Calculated properties

Within PBE, copper indium sulfide in Pmn21, no. 31 is found to have a volume per atom of 22.0 Å3/atom. Measurements on CuInS2 (I-42d) find a volume of 21.04 Å³/atom (diffraction).

Within GW (G₀W₀@LDA), Ga2AlP3 in P3m1, no. 156 is found to have a computed Eg (direct) of 2.508 eV.

Within PBE, Cu2AlGaO4 in P-3m1 (-0.8% biaxial strain in the (10-10) plane) is found to have an E(ε) − E(0) of 1.928 meV atom⁻¹ and an avg. in-plane stress (+ = tension) of -3.316 GPa.

Within PBE+D3, ordered Sn0.5Si0.5C in P-4m2, no. 115 is found to have a volume per atom of 13.0 Å3/atom.

GeSi2 in P3m1, no. 156 was studied in PBE, where its volume per atom equals 21.5 Å3/atom.

GeTi3O8 in P312 was studied in PET-OMat-S+D3(BJ) (machine-learned potential), where its wavenumber of the lowest-lying optical phonon at the Brillouin zone centre (negative if imaginary) equals 12.15 1/cm.

Within AM05, MnFeNi2 in Pmmm, no. 47 is found to have an average DOS within approximately ±0.4 eV of the Fermi level of 0.973 states/eV per atom and a largest on-site spin moment of 2.844 Bohr magnetons.

Within PBE, W2Re2S7Se in Pm, no. 6 is found to have a computed bandgap of 0.00 eV.

Within BLYP, RuCo2PtSi4 in R-3m, no. 166 is found to have an average DOS within approximately ±0.2 eV of the Fermi level of 0.469 states/eV per atom.

Co3Pt in Pm-3m (at 10 GPa) was studied in LDA, where its total magnetic moment per atom equals 1.27 μB per atom.

Within r2SCAN, ScGaNb2O8 in C222, no. 21 is found to have a formation energy per atom of -2.95 eV per atom.

Within r²SCAN+D3(BJ)-ATM, Ta2Mo2O11 in R-3m, no. 166 (remark: doubtful) is found to have a mh* (harmonic average over directions) of 2.289 m_0.

Within HSE06@PBE, Al5InSb6 in P31m, no. 157 is found to have a computed Eg (direct) of 1.432 eV.

Within PET-MAD-S 1.6 (machine-learned potential), Ti2VMoN4 in Cm, no. 8 (+3.6% biaxial strain in the (010) plane) is found to have a volume per atom of 9.8 Å3/atom.

silver in Fm-3m, no. 225 was studied in PBEsol, where its bulk modulus equals 119 GPa. Measurements on it find a bulk modulus of 100 GPa (fcc, commercial purity).

Li3Os3PdO8 in R-3m, no. 166 was studied in PBEsol (remark: doubtful: two programs disagree under PBEsol), where its average DOS within approximately ±0.4 eV of the Fermi level equals 0.525 states/eV per atom.

lithium hexafluorobismuthate in R-3, no. 148 was studied in PBEsol, where its shear modulus (VRH average) equals 15.58 GPa, its Young's modulus (Voigt–Reuss–Hill average) equals 35.29 GPa, its C11 equals 30.61 GPa, its C12 equals -1.96 GPa and its C13 equals 13.39 GPa.

Within PBE, HfNbN2 in P-6m2, no. 187 is found to have an average DOS within approximately ±0.2 eV of the Fermi level of 0.348 states/eV per atom and an average vF of 4.562 10⁵ m/s.

KScN2I2 in P4/mbm was studied in PET-OMat-S (machine-learned potential), where its bulk modulus equals 26 GPa.

FePI in Pmn21, no. 31 (-2% uniaxial strain along [010]) was studied in MACE-MPA-0 (machine-learned potential) (remark: doubtful: it relaxed to a cell whose proportions differ from the given one's by over 8%; without LO-TO splitting), where its highest optical phonon frequency at Γ equals 247 1/cm.

IrNiCu4Ga4 in P4mm was studied in SevenNet-0 (machine-learned potential) (remark: doubtful: it relaxed to a cell whose proportions differ from the given one's by over 8%), where its C11 equals 137.1 GPa, its C12 equals 142.1 GPa, its C13 equals 129.8 GPa, its C33 equals 215.4 GPa and its C44 equals 23.83 GPa.

hexagonal yttrium oxide in P-3m1, no. 164 was studied in PBE0@PBE, where its computed bandgap equals 6.69 eV. As measured, Y2O3 (Ia-3) has a band gap of 5.8 eV.

Within rev-vdW-DF2, HfTa2C3 in P-3m1, no. 164 is found to have an average DOS within approximately ±0.4 eV of the Fermi level of 0.279 states/eV per atom.

Within r2SCAN, Ge2HfZrO6 in I4mm (at 6 GPa) is found to have a computed bandgap of 1.59 eV.